| compound | symmetry | system | experimental value | method | remark | volume [Å³/atom] |
|---|---|---|---|---|---|---|
| HfTiNbZn | P4mm | - | - | HSEsol | - | 17.4 |
| In4GaAsSb4 | R3m | at a pressure of 4.5 GPa | - | hybrid DFT (HSE06) | - | 30.1 |
| Cu7In | Fm-3m | - | - | vdW-DF-C09 | - | 12.6 |
| HfSnS4 | C2/m | - | - | r2SCAN+D3(BJ) | - | 22.9 |
| ordered YSn0.5Ge0.5 | Pm | - | - | rev-vdW-DF2 | - | 24.9 |
| ScSnN | P-6m2 | - | - | PET-OMat-S (machine-learned potential) | - | 18.0 |
| WMo2 | Cmmm | - | - | EAM (force field) | - | 15.8 |
| Ca2Si3GeO10 | P-1 | - | - | rigid-ion Morse (force field) | - | 10.8 |
| CaPtSi2 | P63/mmc | - | - | r2SCAN+rVV10 | - | 18.4 |
| InGaSSe | Pmn21 | - | - | PET-MAD-S 1.6 (machine-learned potential) | doubtful: it relaxed to a cell whose proportions differ from the given one's by over 8% | 24.9 |
| PtPd3Mn4 | I4/mmm | -3.6% uniaxial strain along [100] | - | DFT (PBEsol) | - | 13.8 |
| cubic ceria | - | - | volume 13.19 Å³/atom (295 K, diffraction) | PET-OMat-S (machine-learned potential) | - | 13.6 |
| Y6SbO12 | R-3 | - | - | HSE12s | - | 13.3 |
| TiMo3 | Fm-3m | - | - | hybrid DFT (HSE06) | - | 15.3 |
| Ru3Sb2 | P-3m1 | - | - | optB86b-vdW | - | 17.9 |
| In5GaAs3Bi3 | P3m1 | - | - | DFT (PBEsol) | - | 31.9 |
| YScSeS | Cm | - | - | DFT (r2SCAN) | - | 21.0 |
| Mg2Cd3Te5 | I-4m2 | +1.6% uniaxial strain along [100] | - | DFT (r2SCAN) | - | 34.8 |
| TiNi2Si2 | I4/mmm | - | - | PET-OMat-S (machine-learned potential) | - | 12.9 |
| CaMnF6 | R-3 | +1% biaxial strain in the (0001) plane | - | hybrid DFT (HSE06) | - | 15.9 |
| Tl2Pb2S3 | C2/m | -1% biaxial strain in the (001) plane | - | vdW-DF-cx | - | 27.8 |
| Ti3ZnCo2 | P4/mmm | - | - | DFT (r2SCAN) | - | 13.6 |
| YAgSSe | Cmm2 | - | - | PET-OMat-S (machine-learned potential) | - | 23.4 |
| SrGe2Te3 | P-3m1 | - | - | MS0 | - | 30.1 |